Calculated properties

Formula	Space group	Case	measured	Functional	Result
Sr2NiSi2O7	P-421m	-	-	PBE+U	net magnetic moment μ 0.17 Bohr magnetons per atom
CoNiSi4	P4/mmm	-4.5% biaxial strain in the (001) plane	-	SevenNet-0 (machine-learned potential)	lowest Γ-point phonon frequency excluding acoustic modes (imaginary reported as negative) 127.0 cm-1
orthorhombic ordered Sn0.5Ge0.5Te	Pmn2_1, #31	-2.25% biaxial strain in (010), no Poisson relaxation	-	rVV10	strain-induced change in total energy 8.155 meV atom⁻¹; mean biaxial stress (tension positive) -1.833 GPa
hexagonal silica (SiO2)	P6_322, #182	-	SiO2 (P3121): volume 12.62 Å³/atom (diffraction)	Vashishta (force field)	volume 15.1 Å³/atom
TiTaNbCo9	P4mm	-	-	RPBE	density of electronic states g(E) within roughly 0.4 eV on either side of the Fermi level 1.072 states/eV per atom
rhombohedral BiCo3Li2O8	R-3m, #166	-	-	PBE+U	lattice constant a 5.786 Å; c-axis length 15.22 Å
Ti2PtNiSi4	Pm	-0.8% biaxial strain in the (001) plane	-	MACE-MPA-0 (machine-learned potential)	strain-induced change in total energy 0.556 meV atom⁻¹; mean biaxial stress (tension positive) -0.752 GPa
Li4AlGa3O8	P1	-2.4% biaxial strain in the (001) plane	-	PBEsol	computed smallest direct gap 3.680 eV
hexagonal ordered AlTe0.5Se0.5	P6_3mc, #186	-	-	LDA	ΔE_f -0.51 eV per atom
ε-tantalum nitride	P-62m, #189	-	volume 11.34 Å³/atom (diffraction)	SCAN	volume 11.3 Å³/atom
monoclinic Al2In2ScN5	C2/m, #12	-	-	PBE	lattice constant a 10.39 Å; unit cell dimension b 3.155 Å; c-axis length 7.740 Å; ρ 6.024 g/cm3; ⟨d_NN⟩ 2.129 Å; angle β between the conventional lattice vectors a and c 119.9 deg
tetragonal NbTaK2O6	P4mm, #99	+1.5% [100] uniaxial strain	-	PBE	volume 13.3 Å³/atom